| crystal | symmetry | case | theory | formation energy [eV per atom] | experiment |
|---|---|---|---|---|---|
| Mn$_{3}$GeN | Pm$\bar{3}$m | - | r2SCAN | -0.37 | - |
| Hf2Ni2PbBi | I-42d | - | r2SCAN | -0.34 | - |
| Rb2PdF6 | P63mc | - | r2SCAN | -2.34 | - |
| LiFeNbO$_{4}$ | Cm | - | r2SCAN+U | -2.43 | - |
| Sc$_{2}$TiVC$_{4}$ | Pmmn | - | r2SCAN | -0.70 | - |
| CsCuZrSe$_{3}$ | Cmcm | - | r2SCAN+rVV10 | -1.35 | - |
| K$_{2}$SO$_{4}$ | C2/m | - | PBE | -1.84 | K2SO4 (arcanite, Pnma): formation enthalpy -1437.8 kJ/mol (298 K) |
| Ba$_{3}$Si$_{2}$O$_{4}$Te$_{3}$ | R3m | - | HSEsol | -2.37 | - |
| Y2CoTiO6 | P21/c | - | r2SCAN+U | -3.28 | - |
| LaFeSn | C2/m | no spin | r2SCAN | -0.18 | - |
| Y$_{2}$Ni$_{11}$Be$_{6}$ | R$\bar{3}$m | - | r2SCAN | -0.32 | - |
| Fe$_{2}$GeSe$_{4}$ | Pmn2$_{1}$ | - | r2SCAN | -0.32 | - |
| xenotime-type LuPO$_{4}$ | - | - | r2SCAN | -3.26 | formation enthalpy -1956 kJ/mol (powder, 298.15 K, oxide-melt solution calorimetry) |
| Rb$_{2}$CuAuBr$_{6}$ | I4/mmm | - | r2SCAN+rVV10 | -1.02 | - |
| HgVO3 | P-1 | - | r2SCAN+rVV10 | -1.87 | - |
| TlInS$_{2}$ | R$\bar{3}$m | - | r2SCAN | -0.70 | - |
| ScMnNi$_{4}$ | P6$_{3}$mc | - | r2SCAN | -0.36 | - |
| ScMn$_{6}$Ga$_{6}$ | Amm2 | - | r2SCAN | -0.26 | - |
| ScZrVF9 | P2/m | - | r2SCAN+U | -3.77 | - |
| EuCO$_{3}$ | P2$_{1}$/m | - | r2SCAN | -2.38 | - |
| LiCuBe$_{4}$ | P6$_{3}$mc | - | r2SCAN | -0.05 | - |
| GeTa$_{2}$Te$_{4}$ | C2/c | - | r2SCAN | -0.43 | - |
| monoclinic Ho$_{2}$O$_{3}$ | - | - | PBE | -3.55 | Ho2O3 (C-type, Ia-3): formation enthalpy -1880.7 kJ/mol (298 K) |
| W$_{3}$CrB$_{2}$ | Fmm2 | spin-restricted | r2SCAN | -0.22 | - |
| Tl$_{2}$TeBr$_{6}$ | P4/mnc | - | PBE | -0.62 | - |
| Cs$_{6}$CoSe$_{2}$Br$_{5}$ | I$\bar{4}$m2 | - | r2SCAN | -1.63 | - |
| MgIn$_{2}$Se$_{4}$ | R$\bar{3}$m | - | r2SCAN+rVV10 | -0.91 | - |
| Fe4V2O11 | P321 | - | r2SCAN+rVV10 | -1.96 | - |
| TaSiO$_{4}$ | I4$_{1}$/amd | - | r2SCAN | -2.80 | - |
| PtAu | R3m | - | r2SCAN | 0.02 | - |
| anti-Ruddlesden-Popper Sr$_{4}$Sb$_{2}$O | - | - | r2SCAN | -1.82 | - |
| SiPN$_{3}$ | Pna2$_{1}$ | - | r2SCAN | -0.81 | - |